DFT-HSE06 predicts that In1 N4 Sc1 Y2 (P4/mmm) (-0.5% (001) biaxial strain) has an average volume per atom of 13.2 Å3/atom. PET-OMat-S+D3(BJ) (machine-learned potential) predicts that MgAl2Se4 (P-42m) has an average volume per atom of 24.6 Å3/atom. MACE-MPA-0+D3(BJ) (machine-learned potential) gives Bi3 O2 Sb1 Te4 (Cm) an average volume per atom of 28.1 Å3/atom. r²SCAN+D3(BJ) gives B1 Ga3 Ti2 (Imm2) an average volume per atom of 13.8 Å3/atom. r²SCAN-L gives NbPd4 (I4/m) (-1% biaxial strain in the (001) plane) an average volume per atom of 15.4 Å3/atom. DFT (LDA) gives Li2AgAsS4 (I-42m) an average volume per atom of 19.6 Å3/atom. In the lab, Cs2PtCl6 (Fm-3m) shows a volume of 29.41 Å³/atom (diffraction). SCAN predicts that cesium hexachloroplatinate (Fm3̄m) has an average volume per atom of 29.8 Å3/atom. DFT-PBEsol gives stannite-type copper manganese tin sulfide (+0.5% (110) biaxial strain) an average volume per atom of 19.7 Å3/atom.